Computed values

In2Al3As4Sb [No. 119], point defect Al(As) (q = 0) (site 1 of 2), 30-atom cell, chemical potentials of the pure elements
functional: DFT (PBEsol)
E_f: 2.82 eV

SrLaIr2Ga2 [No. 164], (11-20)-oriented surface, 4.3 Å thick layer
functional: HSE06 hybrid DFT
remark: doubtful
mean density of states in a window of roughly ±0.2 eV centred on EF: 0.540 states/eV per atom

PbAl2TiO6 [No. 15], (0 0 1)-oriented surface, 8.3 Å thick layer
functional: DFT (PBEsol)
ionization energy: 5.94 eV

Hf4SSe6Te [No. 8], two-dimensional (2D) nanosheet, 2 ML
functional: rVV10
calculated min. direct gap: 0.290 eV

ScHf3Pt2 [No. 26], (1 1 0)-oriented surface, 7.9 Å thick layer
functional: PET-OMat-S (machine-learned potential)
specific surface energy: 1.78 J m⁻²

TaNbCrRu, (110)-oriented film, about 11 Å thick, with manganese in place of the outermost chromium
functional: r2SCAN meta-GGA
remark: doubtful
mean density of states in a window of roughly ±0.2 eV centred on EF: 0.706 states/eV per atom

zinc-blende BeSe
functional: SevenNet-l3i5 (machine-learned potential)
VRH shear modulus G: 42.43 GPa
E_VRH: 108.0 GPa
stiffness matrix element C11: 117.6 GPa
stiffness matrix element C12: 60.36 GPa
stiffness matrix element C44: 55.22 GPa
Poisson's ratio (Hill): 0.273

MnCoNiSe3 [No. 11], two-dimensional (2D) nanosheet, 2 ML
functional: SOGGA
remark: doubtful
calculated band gap: 0.00 eV

As2SSe2 [No. 12]
functional: rev-vdW-DF2
E_onset (α = 10 μm⁻¹): 1.080 eV
R at 589 nm: 62.19 %
index of refraction n for 589 nm light: 6.129
k at 589 nm: 3.745
index of refraction n for 193 nm light: 0.828
k at 193 nm: 1.427
measured: As2SSe2 (amorphous): refractive index = 2.7 (at 1550 nm)

NpCl4 [No. 141]
functional: DFT (PBEsol)
maximum local spin moment: 2.927 μ_B

Rb3K2LiBi2 [No. 166]
functional: AM05
remark: doubtful: it includes the strain energy of another functional's geometry
formation enthalpy: -0.35 eV atom⁻¹

Sr2V2O7, (110)-oriented film, film thickness ~12 Å, plane indexed on the ordered lattice, S replacing the outermost O atoms
functional: r2SCAN meta-GGA
ionization energy: 6.66 eV

HgZn4S3Se2 [No. 44]
functional: MS0
harmonic mean of the directional hole effective masses: 0.322 m_e

LaN2 [No. 139], point defect La(i) (q = 0), cell size N_atoms = 24
functional: DFT (PBEsol)
mean density of states in a window of roughly ±0.4 eV centred on EF: 0.461 states/eV per atom

BaSr3Zn2 [C2/m], (110) surface, 8.6 Å film
functional: HSEsol
calculated band gap: 0.00 eV

Ba3Sr2Pd [No. 71], (0 1 0)-oriented surface, 9.3 Å thick layer
functional: DFT (PBEsol)
mean density of states in a window of roughly ±0.2 eV centred on EF: 1.054 states/eV per atom

La2Zn3Ga2 [No. 12]
functional: DFT-LDA
calculated band gap: 0.00 eV

IrZn2Ge, (0001)-oriented film, film thickness ~8 Å, plane indexed on the ordered lattice, Cu replacing the outermost Zn atoms
functional: DFT (PBEsol)
mean density of states in a window of roughly ±0.2 eV centred on EF: 0.479 states/eV per atom

InGa6Sb7 [No. 1], point defect V(Ga) (q = 0) (site 3 of 6), 28-atom cell, chemical potentials of the pure elements
functional: SOGGA
remark: doubtful: it includes the strain energy of another functional's geometry
E_f: 2.07 eV

GaAl4AsSb4 [No. 160], point defect P(Sb) (site 3 of 4), site fraction 1/28
functional: r2SCAN meta-GGA
lattice constant a: 4.287 Å
c: 52.45 Å
average bond length at the dopant site (4 nearest neighbors): 2.427 Å
ΔV_atom/V_atom: -1.076 %

LiAgGa2Se4 [No. 82], point defect Se(Ag) (q = 0), cell size N_atoms = 32
functional: r²SCAN50
calculated largest gap near EF: 3.793 eV
calculated gap between the highest occupied and lowest unoccupied levels: 3.793 eV
total spin magnetic moment of the cell: 1 μ_B
maximum local spin moment: 0.490 μ_B
measured: undoped Li0.5Ag0.5GaSe2 (alloy, I-42d): band gap = 2.2 eV

In2HfO5 [Cmcm]
functional: DFT (PBEsol)
remark: without LO-TO splitting
highest-frequency Γ mode without LO–TO splitting: 741 cm⁻¹

Y2CoIn [No. 63]
functional: r2SCAN meta-GGA
V/N: 23.8 Å^3/atom

Cs2AgGaCl6 [No. 225], (1 1 0)-oriented surface, 7.2 Å thick layer
functional: DFT (PBEsol)
ionization energy: 6.45 eV

Ag2Cu [No. 129], (1 0 1)-oriented surface, 8.2 Å thick layer
functional: DFT-LDA
mean density of states in a window of roughly ±0.2 eV centred on EF: 0.313 states/eV per atom

BNbO4 [No. 216]
functional: HSE06 hybrid DFT
calculated largest gap near EF: 6.066 eV
calculated gap between the highest occupied and lowest unoccupied levels: 6.066 eV

ordered OsSi0.25Ge0.75 [No. 146]
functional: SevenNet-0 (machine-learned potential)
aggregate shear-wave velocity VS: 1.257 km/s
θD^el: 174.5 K

NiCu5 [No. 38], (0 1 0)-oriented surface, 6.3 Å thick layer
functional: DFT (PBEsol)
specific surface energy: 2.05 J m⁻²

LaCoBC [No. 129], (0 0 1)-oriented surface, 7.7 Å thick layer
functional: vdW-DF-cx
remark: doubtful: it includes the strain energy of another functional's geometry
specific surface energy: 1.16 J m⁻²

RbCl2F [No. 8]
functional: r2SCAN meta-GGA
formation enthalpy: -1.50 eV atom⁻¹

Rb2GeClBr3 [No. 71]
functional: SOGGA
calculated largest gap near EF: 1.002 eV
calculated gap between the highest occupied and lowest unoccupied levels: 1.002 eV

B1 PbTe, point defect Nb(Pb), site fraction 1/16
functional: DD-RSH-CAM
total spin magnetic moment of the cell: 3 μ_B
maximum local spin moment: 2.086 μ_B